DFT results

compound & space group & system & experiment & functional & remark & result \\
\hline
Na2TiCrSe4 & P2/m, No. 10 & - & - & PBEsol & - & net moment 0.5 μB per atom \\
ordered LaAuAl0.5In0.5Ga2 & Pmm2, No. 25 & superlattice period 2 + 2 & - & PBEsol & - & theoretical band gap 0.0 eV \\
MoPt2Pd2 & C2/m, No. 12 & - & - & GAM & - & density of states within about 0.4 eV of the Fermi level 0.840 states/eV per atom \\
CaO & - & - & volume = 13.94 Å³/atom (298 K, diffraction) & r2SCAN & - & volume 14 Å³ per atom \\
HfTaW2Si2 & Fmm2, No. 42 & - & - & r²SCAN+SOC & - & density of states within about 0.4 eV of the Fermi level 0.599 states/eV per atom \\
LaRh2Si2O & I4/mmm, No. 139 & - & - & r2SCAN & - & volume 16 Å³ per atom \\
AgAuAl2 & P-1, No. 2 & superlattice period 2 + 2 & - & LDA & doubtful: it includes the strain energy of another functional's geometry & energy of formation -0.3 eV per atom \\
Pb2CdSnSe2S2 & Pm, No. 6 & superlattice period 1 + 1 & - & LDA & doubtful: it includes the strain energy of another functional's geometry & energy of formation -0.5 eV per atom \\
Cu2CrSbTe4 & R-3m, No. 166 & superlattice period 2 + 2 & - & PBEsol & doubtful: the gap is so narrow that the bands may be crossed or inverted & theoretical band gap 0.1 eV \\
ordered Sn0.5Ge0.5Se2 & I-4, No. 82 & superlattice period 1 + 1 & - & evGW@r²SCAN & - & theoretical band gap 2.9 eV \\
TiNiPt2AlGa & Pmm2, No. 25 & superlattice period 1 + 1 & - & r2SCAN & - & energy of formation -0.7 eV per atom \\
TiPd2 & I4/mmm, No. 139 & - & - & WC & - & density of states within about 0.4 eV of the Fermi level 0.647 states/eV per atom \\